GGA-PBEsol gives Sr2Au2Zn3Si3 in C2, #5 a volume per atom of 19.5 Å3/atom.

HSE gives dicobalt carbide (Co2C) in Pnnm, #58 (under uniaxial strain of +2.4% in the [100] direction, other dimensions fixed) a DOS near EF (about ±0.2 eV) of 0.500 states/eV per atom, an elastic strain energy of 6.088 meV atom⁻¹ and a stress along the uniaxial loading direction (positive for tension) of 9.206 GPa.

r²SCAN predicts that calcium tellurate (CaTeO4) in P2/c, #13 (in the unit cell of CaWO4) has a frequency of the lowest Γ-point optical mode (negative values denote imaginary frequencies) of 84.52 cm⁻¹, a mean high-frequency relative permittivity of 3.541 and an orientationally averaged refractive index in the long-wavelength limit of 1.882.

WC gives discandium carbide (Sc2C) in P-3m1, #164 (+1% biaxial strain parallel to (0001), zero out-of-plane strain) a frequency of the lowest Γ-point optical mode (negative values denote imaginary frequencies) of 206.9 cm⁻¹.

GGA-PBEsol gives CaLaInSn in F-43m, #216 an E_f of -0.61 eV atom⁻¹.

PET-OMat-S+D3(BJ) (machine-learned potential) predicts that α-copper gallium oxide (-0.5% equibiaxial strain in (10-10)) has a volume per atom of 11.0 Å3/atom. When unstrained CuGaO2 (R-3m) is measured, the volume is 11.32 Å³/atom (diffraction).

TPSS predicts that TaIrSi in F-43m, #216 (-0.75% equibiaxial strain in (001)) has a volume per atom of 17.2 Å3/atom. Experimentally, unstrained TaIrSi (Pnma) has a volume of 14.64 Å³/atom (diffraction).

SCAN+rVV10 predicts that GeSn2Se6 in C2/m (remark: doubtful) has a conduction-band effective mass of 0.36 mₑ.

GGA-PBEsol gives AcKSe2 in R-3m (-2% biaxial strain in the (0001) plane) (remark: without LO-TO splitting) a top zone-centre optical mode of 152 cm⁻¹.

HSE gives ordered Si0.5Ge0.1Sn0.4 in I-4m2, #119 (pressurized to 4 GPa) a theoretical band gap of 0.76 eV.

PET-OMat-S (machine-learned potential) gives In2GaAl2Sb5 in R3m, #160 (pressurized to 1 GPa) (remark: without LO-TO splitting) a top zone-centre optical mode of 314 cm⁻¹.

r²SCAN gives Zn3Al in Pm-3m, #221 a volume per atom of 14.8 Å3/atom.